DFT results

* Cs2ZrMoO6 (space group Fm-3m): HSE06 computed E_g (direct) 2.60 eV
* Ni2FeF7 (space group #20): r²SCAN+U computed E_g (direct) 3.17 eV
* MnGeS3 (space group #15): r²SCAN+rVV10 computed E_g (direct) 1.11 eV
* LiZn2ScS4 (space group R-3m): HSE06 computed E_g (direct) 3.43 eV
* BaHg3Sc2Os2O12 (space group #201): HSE06 computed E_g (direct) 1.48 eV
* BiSnF5 (space group #14): r²SCAN+rVV10 computed E_g (direct) 4.28 eV
* BaAl2ZrO6 (space group #2): r2SCAN computed E_g (direct) 5.58 eV
* Si4ON5H (space group #8): HSE06 computed E_g (direct) 6.56 eV
* NbO2 (space group #2): r²SCANh computed E_g (direct) 1.05 eV, theoretical density 5.00 g/cm³ [expt.: NbO2 (I41/a): density = 5.9 g/cm³ (X-ray)]
* BiOsO4 (space group #2): HSE06 computed E_g (direct) 1.99 eV, theoretical density 8.63 g/cm³, E_hull (compound itself excluded from the hull) 114 meV/atom
* NaBe4N3 (space group #63): HSE06 computed E_g (direct) 5.50 eV
* ScAlSiO5 (space group #62): r2SCAN computed E_g (direct) 4.98 eV
* CdBr2 (space group Pa-3): HSE06 computed E_g (direct) 2.37 eV [expt.: CdBr2 (R-3m): band gap = 4.47 eV]
* MgTe (space group #217): HSE06 computed E_g (direct) 3.62 eV, computed E_g^SOC 3.19 eV [expt.: MgTe (F-43m): band gap = 3.6 eV, band gap = 3.5 eV (quoted in the Experimental column of Table 1)]
* Rh2ZrO5 (space group #15): r2SCAN computed E_g (direct) 0.99 eV
* Zr6NS5O21F15 (space group P1): HSE06 computed E_g (direct) 3.44 eV, computed E_g^SOC 3.44 eV
* B6As (space group #64): HSE06 computed E_g (direct) 3.85 eV [expt.: B6As (R-3m): smallest direct gap = 3.46 eV (film, room-temperature spectroscopic ellipsometry)]
* Mg3VO4 (space group Cmm2): HSE06 computed E_g (direct) 3.14 eV
* Cr2O3 (space group #150): r²SCAN+U computed E_g (direct) 2.67 eV [expt.: Cr2O3 (corundum, R-3c): smallest direct gap = 3.2 eV (film, 300 K, UV-Vis-IR absorption)]
* RbK2LiGe3Si (space group #19): HSE06 computed E_g (direct) 1.82 eV, computed E_g^SOC 1.79 eV
* Al7O2F17 (space group Cc): r2SCAN computed E_g (direct) 5.45 eV
* ZrF2 (space group #194): HSE06 computed E_g (direct) 2.99 eV
* CoF2 (space group P-31m): HSE06 computed E_g (direct) 5.04 eV, theoretical density 4.64 g/cm³ [expt.: CoF2 (tetragonal, P42/mnm): density = 4.46 g/cm³]
* Zn2ZrGeN4 (space group #7): r2SCAN computed E_g (direct) 1.81 eV